formula; space group; system; functional; remark; result; measured
NiCaSi2; #194; -; DFT (LDA); -; density of states within about 0.2 eV of the Fermi energy 0.314 states/eV per atom; -
zinc aluminum selenide (ZnAl2Se4); #121; (101) face, 14.6 Å slab; hybrid DFT (HSE06); -; calculated E_gap 3.00 eV; bulk ZnAl2Se4 (I-4): band gap 3.52 eV (13 K, optical energy gap)
V3RuRh4; Amm2; neutral V vacancy (site 1 of 3), 32-atom cell, from the pure elements; DFT (r2SCAN); doubtful: the cells may be in different spin or electronic states, so their differences needn't come from the stated change; formation energy E_f 2.31 eV; -
AuCuLaGe2; #119; neutral native lanthanum interstitial, relative to the pure elements, supercell of 25 atoms; hybrid DFT (HSE06); doubtful: it includes the strain energy of another functional's geometry; formation energy E_f 4.01 eV; -